First-principles data

GGA-PBEsol run on Ni3Sn4 [C2/m] finished: heat of formation = -0.28 eV per atom [expt.: formation enthalpy = -177.3 kJ/mol, or -0.2625 eV/atom]
rev-vdW-DF2 run on NbSeTe [P63mc, #186], two-dimensional crystal, 2 layers finished: density of states within about 0.2 eV of the Fermi energy = 1.029 states/eV per atom
HSE06@PBE run on alpha-PbO [P4/nmm], sheet, 2 layers finished: theoretical Eg = 2.86 eV [expt.: bulk PbO (tetragonal, P4/nmm): band gap = 1.9 eV (indirect)]
GGA-PBEsol run on Te2GeO6 [P21/c, #14], (0 1 0) surface plane, 6.9 Å film finished: average nearest-neighbor distance ⟨dNN⟩ = 1.907 Å, film thickness (nucleus to nucleus) = 4.894 Å, minimum interatomic distance = 1.829 Å